Calculated properties

| compound | space group | case | theory | remark | result | experimental value |
|---|---|---|---|---|---|---|
| orthorhombic TaIrCu | Imm2 | - | HSE06 | without LO-TO splitting | highest zone-center phonon frequency 230 cm-1 | - |
| hexagonal CsLiS | P$\bar{6}$m2 | - | PBEsol+D3(BJ) | without LO-TO splitting | highest zone-center phonon frequency 409 cm-1 | - |
| Ti3MoIr2 | Cmmm | +1% biaxial strain in the (001) plane | MACE-MPA-0 (machine-learned potential) | without LO-TO splitting | highest zone-center phonon frequency 239 cm-1 | - |
| L10 CoPt | P4/mmm | +1% uniaxial strain along [001] | HSE06 | - | density of states within about 0.2 eV of the Fermi level 0.396 states/eV per atom; spin polarisation near the Fermi level -43.81 %; largest spin moment on one atom 2.360 μB | CoPt (P4/mmm): ordered moment = 1.7 μB (for Co, on a powder) |